Computed values

Pd3Pb in Pm-3m / HSEsol / lattice parameter along the a axis: 4.018 Å [lab value: a = 4.035 Å (L1_2)]
Heusler Co2TiAl / BLYP / volume: 12.8 Å³/atom
LaCoGe3 in I4mm / vdW-DF-cx / lattice parameter along the a axis: 4.313 Å / unit cell dimension c: 9.785 Å [lab value: a = 4.351, c = 9.872 Å (tetragonal BaNiSn3 type, 300 K, powder X-ray diffraction)]
KAg2SbS4 in I-42m, r2SCAN+rVV10 optimized structure / an optimally tuned hybrid with spin-orbit coupling / calculated band gap: 1.69 eV
face-centered cubic Pd / RPBE / lattice parameter along the a axis: 3.982 Å [lab value: a = 3.88 Å]
beta-Ga2Se3 in Cc, structure relaxed at the r²SCAN level / DD-r2SCANH with spin-orbit coupling / calculated band gap: 2.37 eV [lab value: band gap = 1.98 eV (β, 300 K, indirect, optical absorption)]
LiAlSi2O6 in C2/c / r2SCAN+rVV10 / single-crystal elastic constant C33: 292 GPa / single-crystal elastic constant C44: 104 GPa / single-crystal elastic constant C66: 86.9 GPa
ThOSe in P4/nmm / RPBE / lattice parameter along the a axis: 4.060 Å / unit cell dimension c: 7.177 Å [lab value: a = 4.038, c = 7.019 Å (PbFCl type, X-ray diffraction)]
double perovskite Sr2CaWO6 in P21/c, structure relaxed at the r²SCAN level / DD-r2SCANH with spin-orbit coupling / calculated direct gap E_g^dir: 5.69 eV [lab value: optical gap = 3.6 eV (at room temperature, from the onset of optical absorption)]
211 MAX phase Ti2AlC / rVV10 (remark: without LO-TO splitting) / maximum zone-center phonon frequency (no LO-TO splitting): 627 1/cm
Mn5Si3O12 garnet / RPBE / calculated band gap: 0.66 eV
CdCl2 in R-3m / LDA / calculated direct gap E_g^dir: 3.58 eV [lab value: band gap = 6.4 eV (single crystal, near-normal-incidence reflectance)]
VCo3 in P63/mmc / revPBE / lattice parameter along the a axis: 5.002 Å / unit cell dimension c: 12.192 Å [lab value: a = 5.032, c = 12.27 Å (diffraction)]
PrNi5 in P6/mmm / rev-vdW-DF2 / longitudinal sound velocity: 5.23 km/s / v_T: 2.75 km/s / Θ_D: 379 K [lab value: Debye temperature = 334 K (calorimetric)]
B2 MgAg in Pm-3m / MS2 / isotropic shear modulus: 32.0 GPa / isotropic modulus of elasticity E: 83.7 GPa / polycrystalline Poisson's ratio ν: 0.310 / single-crystal elastic constant C11: 91.3 GPa / single-crystal elastic constant C12: 64.3 GPa / single-crystal elastic constant C13: 64.3 GPa [lab value: C11 = 85 GPa, C12 = 56 GPa (B2, single crystal, 298 K)]
MnP-type IrSi in Pnma / r2SCAN0 / total magnetic moment per atom: 0.00 μB per atom
hcp Co in P63/mmc / optB88-vdW / K_0: 221 GPa [lab value: bulk modulus = 191 GPa (298 K)]
chalcopyrite CuAlTe2 / r2SCAN+rVV10 / ΔH_f: -0.40 eV atom⁻¹
rock-salt AgBr in Fm-3m / PBE+D3 / longitudinal sound velocity: 3.03 km/s / v_T: 1.24 km/s / Θ_D: 142 K [lab value: longitudinal speed of sound = 3.06 km/s (low temperature, LA phonon velocity near zone centre), Debye temperature = 144 K (298 K, calorimetric, room temperature fit)]
gurimite (Ba3V2O8) / B3LYP / ΔH_f: -3.16 eV atom⁻¹
weissbergite (TlSbS2) in P-1, on the r2SCAN+rVV10 structure / G₀W₀@r2SCAN / calculated band gap: 2.15 eV [lab value: band gap = 1.42 eV (thermal gap, conductivity vs temperature)]
CsTbCdSe3 in Cmcm, r2SCAN+rVV10 optimized structure / G₀W₀@HSE06 (remark: 4f levels left out) / calculated direct gap E_g^dir: 3.87 eV [lab value: band gap = 2.6 eV (single crystal, (001) face)]
SmAlO3 in Pnma / HSEsol / volume: 10.2 Å³/atom [lab value: volume = 10.46 Å³/atom (diffraction)]
rutile-type NiF2 / r2SCAN / volume: 11.0 Å³/atom [lab value: volume = 11.12 Å³/atom (diffraction)]
BaFeF4 in Cmc21, at the r2SCAN+U geometry / HSE06 (remark: on the structure from r²SCAN+U, of the electrons alone, at long wavelengths) / refractive index: 1.54 / optical anisotropy Δn: 0.0362
RbOs2O6 in Fd-3m / HSE06, corrected for spin-orbit coupling / ΔH_f: -1.11 eV atom⁻¹
perovskite NdScO3 / RPBE / isotropic shear modulus: 76.4 GPa / isotropic modulus of elasticity E: 195 GPa / polycrystalline Poisson's ratio ν: 0.277 / single-crystal elastic constant C11: 256 GPa / single-crystal elastic constant C12: 98.6 GPa / single-crystal elastic constant C13: 104 GPa
L12 FePd3 in Pm-3m / r2SCAN / cohesive energy: 4.40 eV atom⁻¹
MnWO4 in P2/c / optB86b-vdW / isotropic shear modulus: 58.5 GPa / isotropic modulus of elasticity E: 153 GPa / polycrystalline Poisson's ratio ν: 0.306 / single-crystal elastic constant C11: 189 GPa / single-crystal elastic constant C12: 87.7 GPa / single-crystal elastic constant C13: 102 GPa
zinc-blende CdS in F-43m / vdW-DF2 / volume: 27.9 Å³/atom [lab value: volume = 24.81 Å³/atom (diffraction)]
rock-salt PbTe in Fm-3m / vdW-DF3-opt2 / isotropic shear modulus: 25.9 GPa / isotropic modulus of elasticity E: 64.6 GPa / polycrystalline Poisson's ratio ν: 0.247 / single-crystal elastic constant C11: 120 GPa / single-crystal elastic constant C12: 3.7 GPa / single-crystal elastic constant C13: 3.7 GPa [lab value: shear modulus = 21.1 GPa (rock salt, ultrasonic sound velocity), Young's modulus = 58 GPa, Poisson's ratio = 0.28 (rock salt, ultrasonic sound velocity), C11 = 107.95 GPa (altaite, 298 K), C12 = 7.7 GPa (altaite, 298 K)]
w-AlN / LDA / highest Γ-point phonon frequency including LO-TO splitting: 916 1/cm [lab value: zone-centre LO phonon = 916 cm⁻¹]